Formula	Space group	Case	measured	Functional	Calculated band gap [eV]
Re3MoTe8	Pm	-	-	PBEsol	0.00
Li4H8O4Br3Cl	Pm	-	-	r2SCAN	5.39
tetragonal AlCoRuNb	#99	-	-	PW91	0.00
CoFe3	-	(010) surface slab, approx. thickness: 8 Å, orientation: {110} (parent cubic basis), substitution: Cu for outermost Co	-	LDA	0.00
Ga2Se3	-	(010) film, about 12 Å thick	-	revPBE+D3(BJ)	1.34
cubic tungstia	#221	-	WO3 (P21/c): band gap 2.8 eV (n-type)	HSE06@PBE	2.19
monoclinic CoMo2S4	#12	(001)-oriented surface, slab thickness = 16.1 Å	-	PBE	0.00
tetradymite-type Sb2SeTe2	-	two-dimensional (2D) nanosheet, 1 ML	bulk Sb2SeTe2 (R-3m): band gap 0.34 eV (296 K, optical transmission)	LDA	0.60
monoclinic Y2GeSiO7	#8	-	-	PBE	4.40
orthorhombic Ni2Y2Ge	#71	(100)-oriented surface, slab thickness = 4.1 Å	-	PBEsol	0.00
orthorhombic In4Cu	#68	(110)-oriented surface, slab thickness = 5.5 Å	-	r2SCAN+rVV10	0.00
rhombohedral GaAsP2Se6	#146	two-dimensional (2D) nanosheet, 1 ML	-	PBE+rVV10L	0.89